formula & symmetry & theory & remark & result & experiment \\
\hline
NbLiO3 & No. 57 & HSE06 & - & computed direct band gap 4.38 eV; computed band gap with SOC 4.31 eV & NbLiO3 (R3c): smallest direct gap 4.0 eV (single crystal, 298 K, direct transition), optical gap 3.95 eV (taking the gap as indirect, at an unstated temperature, by optical absorption, on a near-stoichiometric single crystal) \\
CaFe2O4-type Ho2BaO4 & - & HSE06 & 4f levels left out & computed direct band gap 4.77 eV & - \\
Nb2RaCs2O7 & No. 12 & HSE06 & - & computed direct band gap 4.01 eV; computed band gap with SOC 3.62 eV; computed lowest direct bandgap including spin-orbit interaction 3.84 eV & - \\
AgGeF5 & C2/c & HSE06 & - & computed direct band gap 4.41 eV; computed band gap with SOC 4.25 eV; computed lowest direct bandgap including spin-orbit interaction 4.27 eV & - \\